Simulation summary

monoclinic C5H4N2O2 in P2_1/m was studied in r²SCAN+D3(BJ), where its cell volume per atom equals 9.5 Å^3/atom. Measurements on it find a volume of 10.17 Å³/atom (293 K, diffraction).
Ba2MnSe4 in Fmmm (-3% uniaxial strain along [100]) was studied in PBEsol (remark: not the ground state), where its highest spin moment of any atom equals 2.892 μ_B, its E_strain equals 4.578 meV atom⁻¹ and its axial stress under uniaxial loading (tensile positive) equals -1.992 GPa.
Within MS0, triclinic C3H6N8 in P-1 (-1% biaxial strain in the (001) plane) is found to have a theoretical minimum direct band gap of 4.531 eV.
Within PBEsol, trigonal O6TaYZr in P-31c is found to have a wavenumber of the lowest-lying optical phonon at the Brillouin zone centre (negative if imaginary) of 61.83 cm⁻¹, an average high-frequency dielectric constant of 4.671, a n_avg (long-wavelength limit, mean over directions) of 2.161 and a signed birefringence (n_ε − n_ω) of -0.252.